{"compound": "TaNbC2", "space_group": "R3m", "method": "HSE12", "volume [Å^3/atom]": 11.2}
{"compound": "InAl2As3", "space_group": "Imm2", "system": "-2.4% biaxial strain in the (001) plane", "method": "GFN1-xTB (tight binding)", "volume [Å^3/atom]": 22.4}
{"compound": "BeZnS2", "space_group": "R3m", "system": "(0001) in-plane biaxial strain of +0.8%", "method": "r2SCAN-L", "volume [Å^3/atom]": 17.2}
{"compound": "LaRh2NiB", "space_group": "P4/mmm", "method": "DFT-LDA", "volume [Å^3/atom]": 14.2}
{"compound": "SrMgZnGa2", "space_group": "I-4m2", "system": "at 4 gigapascals", "method": "r2SCAN meta-GGA", "volume [Å^3/atom]": 20.5}
{"compound": "Zn6ZrO8", "space_group": "Fm-3m", "method": "vdW-DF2", "volume [Å^3/atom]": 11.9}
{"compound": "L10 AgPd", "space_group": "P4/mmm", "system": "SL with (m, n) = (1, 1)", "method": "EAM (force field)", "volume [Å^3/atom]": 15.7}
{"compound": "MgVPd2", "space_group": "P4/mmm", "method": "r2SCAN meta-GGA", "volume [Å^3/atom]": 14.7}
{"compound": "BeZn2CdTe4", "space_group": "Pm", "method": "PET-MAD-S 1.6 (machine-learned potential)", "volume [Å^3/atom]": 28.4}
{"compound": "FrScO2", "space_group": "P6_3/mmc", "method": "DFT (PBEsol)", "volume [Å^3/atom]": 16.5}
{"compound": "CuAg3Si2Se6", "space_group": "P1", "method": "HSE06 hybrid DFT", "volume [Å^3/atom]": 24.0}
{"compound": "AgSn", "space_group": "Amm2", "method": "HSE06 hybrid DFT", "volume [Å^3/atom]": 23.3}
{"compound": "ScTi", "space_group": "P-3m1", "system": "2 + 2 superlattice", "method": "DFT (PBEsol)", "volume [Å^3/atom]": 19.8}
{"compound": "YSc2N", "space_group": "R-3m", "method": "DFT (PBEsol)", "volume [Å^3/atom]": 19.0}
{"compound": "Cu2ScAlO4", "space_group": "R-3m", "system": "2 + 2 superlattice", "method": "rigid-ion Morse (force field)", "volume [Å^3/atom]": 11.3}
{"compound": "LiNaCl2", "space_group": "I-42d", "method": "r2SCAN meta-GGA", "volume [Å^3/atom]": 24.3}
{"compound": "Sc2CuPd", "space_group": "Fm-3m", "method": "PET-MAD-S 1.6 (machine-learned potential)", "volume [Å^3/atom]": 17.5}
{"compound": "CuIn3Sb2S2", "space_group": "P-4m2", "method": "HSE06 hybrid DFT", "volume [Å^3/atom]": 27.8}
{"compound": "CuSiAsS", "space_group": "R3m", "method": "DFT (PBEsol)", "volume [Å^3/atom]": 18.7}
{"compound": "La4Ga2Sn3Ge3", "space_group": "C2", "method": "PET-OMAD-S (machine-learned potential)", "volume [Å^3/atom]": 25.5}
{"compound": "Lu6P3TeSe2", "space_group": "C2/m", "method": "r2SCAN meta-GGA", "volume [Å^3/atom]": 22.4}
{"compound": "WMo", "space_group": "Fd-3m", "method": "r2SCAN+SOC", "volume [Å^3/atom]": 15.8}
{"compound": "ZnSb2Te", "space_group": "R3m", "method": "vdW-DF2", "volume [Å^3/atom]": 37.0}
{"compound": "LiTlZrF6", "space_group": "P312", "system": "-1.5% biaxial strain in the (0001) plane", "method": "AM05", "volume [Å^3/atom]": 17.3}
{"compound": "Ga2BAlN3As", "space_group": "Pm", "method": "r2SCAN meta-GGA", "volume [Å^3/atom]": 11.9}
{"compound": "elpasolite Cs2NaYBr6", "space_group": "Fm-3m", "method": "DFT (PBEsol)", "volume [Å^3/atom]": 35.3, "measured": "volume 36.12 Å³/atom (diffraction)"}
{"compound": "Rb2CdThSe4", "space_group": "P2/m", "method": "DFT (PBEsol)", "volume [Å^3/atom]": 30.5}
{"compound": "Pt3Zn", "space_group": "P4/mmm", "method": "rev-vdW-DF2", "volume [Å^3/atom]": 14.8, "measured": "Pt3Zn (Pm-3m): volume 14.75 Å³/atom (diffraction)"}
{"compound": "chalcopyrite ZnGeN2", "system": "(001) in-plane biaxial strain of -1%", "method": "DFT-LDA", "volume [Å^3/atom]": 11.0, "measured": "unstrained ZnGeN2 (Pna21): volume 11.40 Å³/atom (diffraction)"}
{"compound": "W3MoSe2Te6", "space_group": "P3m1", "method": "rVV10", "volume [Å^3/atom]": 25.2}
{"compound": "NbMoNiAl", "space_group": "F-43m", "method": "HSE06 hybrid DFT", "volume [Å^3/atom]": 14.6}
{"compound": "Na2ThAu2Te4", "space_group": "C2/m", "method": "DFT (PBEsol)", "remark": "doubtful", "volume [Å^3/atom]": 29.5}